Computed values

Crystal, Symmetry, Functional, Remark, Result, experimental value
VSn, #2, r2SCAN meta-GGA, -, average volume per atom 18.8 Å3/atom, -
Pa2CrSi2, #12, r2SCAN meta-GGA, -, heat of formation -0.43 eV per atom, -
Cr3Fe3BeGe2, #189, r2SCAN meta-GGA, -, average volume per atom 13.0 Å3/atom, -
MnRuO4, #14, r²SCAN+U, -, saturation magnetization 0.00 T, -
Ni3AuH, Pm-3m, r2SCAN meta-GGA, the magnetic order is undecided, net magnetic moment μ 0.00 μ_B/atom, -
HfTi2N4, C2/m, r2SCAN meta-GGA, -, heat of formation -1.73 eV per atom, -
rock salt tin monosulfide, #225, r²SCAN+rVV10, -, B_0 61 GPa, SnS (Pnma): bulk modulus = 36.6 GPa (synchrotron powder XRD under pressure)
CaCu5O6, #131, r²SCAN+U, -, B_0 157 GPa, -
Au2Ir2Te5, #12, r²SCAN+rVV10, -, ρ_calc 10.72 g/cm3; formation energy ΔE_cp relative to the most competing phases 93 meV atom⁻¹; atomization energy per atom 4.08 eV per atom; D(E_F) 0.33 per eV per atom, -
SrCa2In2N4, #4, r2SCAN meta-GGA, -, heat of formation -0.66 eV per atom, -
Er2Al3N5, #36, r2SCAN meta-GGA, 4f levels left out, calculated band gap 1.88 eV, -
CaZnSn2, #36, r2SCAN meta-GGA, -, average volume per atom 26.7 Å3/atom, -
Nd2Tb4O8(O2), P21/c, r2SCAN meta-GGA, -, heat of formation -3.54 eV per atom, -
Fe2Au5As3, P21/c, r²SCAN+rVV10, -, average volume per atom 16.3 Å3/atom, -
SnC, P-3m1, r²SCAN+rVV10, -, ρ_calc 4.69 g/cm3; formation energy ΔE_cp relative to the most competing phases 51 meV atom⁻¹, -
CdNiO2, #166, r2SCAN meta-GGA, -, B_0 178 GPa, -